Crystal; Symmetry; Case; Theory; Remark; Ionization potential [eV]; experiment
CsAuSe3(001) surface; C2/c; 10.6 Å thick film; r2SCAN; -; 5.18; -
Ag2CdGeS4; I-42m; (100) surface, 11.2 Å film; HSE12; -; 7.08; -
KClF2(11-20) surface; R-3m; 10.8 Å thick film; LDA; -; 6.37; -
MgZn4S3Te2(11-20) surface; R3m; 6.0 Å thick film; PBEsol; -; 5.72; -
ZnTe(110) surface; -; 12.8 Å thick film; optB86b-vdW; -; 5.28; ionisation energy = 5.75 eV ((110) face)
InSbS3; C2/m; sheet, 1 layer; r²SCAN+D3(BJ)-ATM; -; 6.03; -
SrZnOTe(100) surface; Cmc21; 4.2 Å thick film; HISS; -; 5.77; -
Ge2SSe; Pmc21; sheet, 1 layer; LDA; doubtful; 4.78; Ge2SSe (alloy, Pnma): ionisation energy = 5.6 eV (XPS)
LiPoO2Br(001) surface; P21/m; 7.2 Å thick film; HSE06; -; 6.55; -
InCl3; -; 2D sheet; BLYP+D3; -; 7.85; -
Y2ScAlO6(11-20) surface; R-3; 8.2 Å thick film; PBEsol; -; 6.08; -
AcAt3(0001) surface; P63/m; 9.8 Å thick film; sX-LDA; -; 6.46; -